Calculated properties

Crystal & Space group & Case & measured & Method & Remark & Result \\
\hline
cubic perovskite rubidium zinc fluoride & - & -1% biaxial strain in the (110) plane & - & PBE+D3 & - & conduction-band effective mass 0.46 mₑ \\
MnAlF₅ (manganese aluminum fluoride) & No. 63 & no spin & MnAlF5 (Ama2): density 3.52 g/cm³ (pycnometry); MnAlF5 (Cmcm): a = 3.584, b = 9.854, c = 9.537 Å (diffraction, on the paper's own axes) & PBEsol & - & unit cell dimension a 3.469 Å; b 9.742 Å; c 9.199 Å; volumetric mass density 3.780 g/cm3; average nearest-neighbor distance ⟨d_NN⟩ 1.820 Å \\
cubic perovskite lead zirconate & - & - & - & HSE06 & - & computed energy band gap 3.48 eV \\
CdPbTe₂ (cadmium lead telluride) & No. 156 & - & - & PBEsol & - & lowest zone-center optical phonon frequency (negative if imaginary) 12.55 cm⁻¹ \\
CuAl2-type Zr₂Fe & - & +0.5% uniaxial strain along [100] & - & PBEsol & without LO-TO splitting & top zone-centre optical mode 254 cm⁻¹ \\
VTaNb₂N₄ (vanadium tantalum niobium nitride) & No. 187 & P-6m2 order with 9% unlike pairs & - & WC & - & mean density of states in a window of roughly ±0.4 eV centred on E_F 0.173 states/eV per atom \\
bcc iron & - & -1.2% uniaxial strain along [001] & unstrained Fe (Im-3m): saturation moment per atom 2.216 μB (extrapolated to 0 K) & PBE & - & net magnetic moment μ 2.09 μB/atom \\
TlI-type silver chloride & No. 63 & - & AgCl (cerargyrite, Fm-3m): formation enthalpy -127.07 kJ/mol (298 K) & r2SCAN & doubtful: it includes the strain energy of another functional's geometry & enthalpy of formation -0.59 eV/atom \\
3R-tungsten disulfide & - & - & volume 17.74 Å³/atom (diffraction) & GFN1-xTB (tight binding) & doubtful: it relaxed to a cell whose proportions differ from the given one's by over 8% & volume per atom 16.9 Å^3/atom \\
tetragonal tungsten trioxide & No. 129 & - & WO3 (P21/c): smallest direct gap 3.5 eV (direct optical gap, photoelectrochemical) & HSE06 & - & computed direct band gap 1.693 eV \\
ordered GeS₀.₂₅Te₀.₇₅ & No. 6 & - & - & r2SCAN & doubtful: it includes the strain energy of another functional's geometry & enthalpy of formation -0.04 eV/atom \\
ScBN₂ & No. 156 & - & - & LDA & - & volume per atom 9.7 Å^3/atom \\
InGaAl₅As₇ (indium gallium aluminum arsenide) & No. 8 & -1% uniaxial strain along [010] & - & PET-OMat-S (machine-learned potential) & - & volume per atom 24.2 Å^3/atom \\
magnesium germanium nitride (MgGeN₂) & No. 166 & -2% biaxial strain in the (0001) plane & MgGeN2 (Pna21): band gap 4.28 eV (film, optical transmittance) & HSE06@PBE & - & computed direct band gap 4.382 eV \\
Ba₂IrO₄ (barium iridium oxide) & No. 139 & +3% uniaxial strain along [100] & - & MACE-MPA-0 (machine-learned potential) & - & energy relative to the unstrained structure 3.725 meV/atom; uniaxial stress (+ tensile, − compressive) 2.390 GPa \\
ordered In₀.₈₇₅Ga₀.₁₂₅As & No. 6 & -0.75% biaxial strain in the (001) plane & - & PBE & - & volume per atom 28.9 Å^3/atom \\
GeSi₂O₆ & No. 21 & -0.75% uniaxial strain along [001] & - & PBE+D3(BJ) & - & energy relative to the unstrained structure 0.172 meV/atom; uniaxial stress (+ tensile, − compressive) -0.483 GPa \\
ZrSi2N4 & Pm & -1% uniaxial strain along [100] & - & PBE & - & maximum first-shell Si–neighbour separation r_max 1.854 Å; mean transverse strain ε_trans 0.219 % \\
In6As5N & P31m & - & - & GFN1-xTB (tight binding) & - & volume per atom 25.5 Å^3/atom \\
cubic AlLaO₃ & No. 221 & +2% uniaxial strain along [110] & - & PBEsol & - & conduction-band effective mass 0.51 mₑ \\
strontium cerate (SrCeO₃) & No. 156 & - & - & SCAN & doubtful & conduction-band effective mass 9.03 mₑ \\
ordered GeSe₀.₅Te₀.₅ & - & 2D form, +0.5% biaxial strain in its plane & - & r2SCAN & - & conduction band minimum below the vacuum level 3.58 eV \\
Ta-W-Mo compound Ta₂W₂Mo₃ & No. 12 & -2.4% biaxial strain in the (001) plane, other dimensions held & - & PBEsol & - & mean density of states in a window of roughly ±0.2 eV centred on E_F 0.439 states/eV per atom; energy relative to the unstrained structure 38.59 meV/atom; average in-plane normal stress (+ tensile, − compressive) -16.72 GPa \\
Mn₃Nb₂O₈ (manganese niobium oxide) & No. 15 & - & - & PBE+U & - & net magnetic moment μ 0.00 μB/atom \\
NaCaBO3 & C2/c & - & - & r2SCAN & - & average distance from the Ca site to its 6 nearest neighbors 2.336 Å \\
ScBiRu₂O₆ (scandium bismuth ruthenium oxide) & No. 146 & - & - & PBE & - & volumetric mass density 7.499 g/cm3; average nearest-neighbor distance ⟨d_NN⟩ 2.096 Å; unit cell dimension a 5.463 Å; c 14.19 Å; average distance from the Ru site to its 3 nearest neighbors 2.068 Å \\
ZrSeTe & - & 2D form, on the lattice of MoSeTe & - & LDA & - & mean density of states in a window of roughly ±0.2 eV centred on E_F 1.045 states/eV per atom \\
YAl₃N₄ (yttrium aluminum nitride) & No. 215 & - & - & SevenNet-l3i5 (machine-learned potential) & - & enthalpy of formation -1.24 eV/atom \\
Cu₂BiSbS₄ & No. 11 & +2.4% uniaxial strain along [010] & - & PBE & - & maximum first-shell Bi–neighbour separation r_max 2.699 Å; mean transverse strain ε_trans -0.734 % \\
Ga₂Al₂N₂AsP & No. 3 & - & - & r2SCAN & - & volume per atom 15.6 Å^3/atom \\
TaWC2 & R-3m & +2.4% uniaxial strain along [1-100], other dimensions held & - & rev-vdW-DF2 & doubtful: the k-mesh, or the interpolation on it, may be too coarse & mean density of states in a window of roughly ±0.2 eV centred on E_F 0.393 states/eV per atom \\
ScInN2 & R-3m & - & - & rev-vdW-DF2 & - & volume per atom 12.2 Å^3/atom \\